First-principles data

[GGA-PBEsol] B8 barium oxide, +1% biaxial strain in the (10-10) plane (remark: without LO-TO splitting): ω_max(Γ) = 421 1/cm; vs measured: unstrained BaO (Fm-3m): highest zone-centre phonon = 146 cm⁻¹ (infrared TO mode)
[PET-OMat-S (machine-learned potential)] Cl1 Cs1 H1 Rb1 [R3m], -0.8% biaxial strain in the (0001) plane (remark: without LO-TO splitting): ω_max(Γ) = 561 1/cm